Computed values

| formula | symmetry | experiment | theory | result |
|---|---|---|---|---|
| CaV4O6 | P21/m, no. 11 | - | r²SCAN+U | electron effective mass 3.00 electron masses |
| NaLi2VSe4 | I-42m | - | r²SCAN+rVV10 | energy above hull 62 meV/atom; cohesive energy 3.56 eV/atom; density 3.40 g/cm³ |
| Ca2Zn5Ge3 | P-4m2, no. 115 | - | r2SCAN meta-GGA | colour CIELAB (L*) 81; colour CIELAB (a*) 4; colour CIELAB (b*) -4; colour CIELAB (C*) 5 |
| YHfRh2 | P4/mmm, no. 123 | - | r2SCAN meta-GGA | plasma frequency 5.64 eV; rms Fermi velocity 5.93 ×10⁵ m/s; resistivity times mean free path 9.71 ×10⁻¹⁶ Ω m²; lowest plasma frequency 4.52 eV; highest plasma frequency 6.12 eV; resistivity times mean free path along best axis 8.40 ×10⁻¹⁶ Ω m² |
| Na3Mg2P5O16 | P2/c, no. 13 | volume 12.68 Å³/atom (diffraction) | r2SCAN meta-GGA | volume 12.7 Å³ per atom |
| Ca2MgSe3 | Immm | - | r²SCAN shifted to the HSE06 gap | refractive index at long wavelengths 2.33; electronic permittivity 5.45; refractive index at 589 nm 2.46; birefringence at long wavelengths 0.005; birefringence at 589 nm 0.008; Abbe number 14 |
| Mg2HgCdS4 | I-42m | - | r2SCAN meta-GGA | electron density of states mass 0.22 m_e; effective density of conduction states at 300 K 2.6e+18 per cm³; distance to the next conduction band 2.11 eV; hole mass 1.1 m_e; hole density of states mass 2.0 m_e; effective density of valence states at 300 K 7.3e+19 per cm³ |
| Co2TiGa | Fm-3m | - | r2SCAN meta-GGA | reflectance (450 nm) 53 %; reflectance (550 nm) 49 %; reflectance (633 nm) 48 %; reflectance (650 nm) 48 % |